[MACE-MPA-0 (machine-learned potential)] monoclinic V2TaC2 in No. 15 (remark: without LO-TO splitting): highest-frequency Γ mode without LO–TO splitting = 665 1/cm
[rVV10] trigonal ordered ZrS0.5Se0.5Te in No. 156, -2% biaxial strain in the (0001) plane: minimum optical phonon frequency ω_min at the Γ point (imaginary modes negative) = 23.69 1/cm
[RPA@PBEsol] cubic CrCo3 in No. 221 (remark: doubtful: it includes the strain energy of another functional's geometry): E_form = 0.13 eV/atom
[PBEsol] monoclinic CuCdGaS3 in No. 8: G_VRH = 27.36 GPa, Hill-averaged Young's modulus = 73.34 GPa, isotropic Poisson ratio (VRH) = 0.340, longitudinal sound speed in the polycrystalline material = 4.921 km/s, v_t (polycrystal) = 2.422 km/s
[HSE06] Sc2SiGe in Amm2, +1.12% shear strain between [010] and [001]: calculated E_g = 0.00 eV
[MACE-MPA-0 (machine-learned potential)] rhombohedral Ni3PtAu4 in No. 166: E_form = 0.14 eV/atom
[rVV10] trigonal Hf2ZrS4Se2 in No. 156: calculated smallest valence-to-conduction band gap at the same k-point = 1.228 eV
[PBEsol] orthorhombic K3Na6AsP2 in No. 71: mean atomic volume = 23.5 Å3/atom
[PBEsol+D3(BJ)] orthorhombic ordered Ga0.5Al0.5N in No. 31: E_form = -1.13 eV/atom
[r2SCAN+rVV10] BaCaNi2Ru2Ge4 in C222: calculated E_g = 0.00 eV
[HSE06] trigonal GaAl5PAs5 in No. 156: unit-cell parameter a = 3.985 Å, cell length c = 19.65 Å, density = 3.749 g/cm³, nearest-neighbor distance averaged over all atoms = 2.435 Å
[HSEsol] tetragonal MoGe2: mean atomic volume = 14.5 Å3/atom [expt.: MoGe2 (Pnma): volume 15.65 Å³/atom (diffraction)]
[HSE06] tetragonal Li2O in No. 136, started as P42/mnm: calculated smallest valence-to-conduction band gap at the same k-point = 5.101 eV
[PET-MAD-S 1.6 (machine-learned potential)] orthorhombic Li2ZnCl2Br2 in No. 65: E_form = -1.65 eV/atom
[HSE06] monoclinic Cu2CdSnSTe3 in No. 8, at 1.5 GPa: calculated E_g = 0.84 eV
[PBEsol] tetragonal AgGa2BiSe2 in No. 119 (remark: metallic, and in good metals electrons carry most of the heat; the lattice part leaves out scattering by electrons, so may be too high): lattice thermal conductivity at 300 K, averaged over x, y and z = 1.662 W/mK, lattice thermal conductivity perpendicular to the c axis at 300 K = 1.923 W/mK, direction-averaged lattice contribution to the thermal conductivity at 300 K with every element isotopically pure = 1.669 W/mK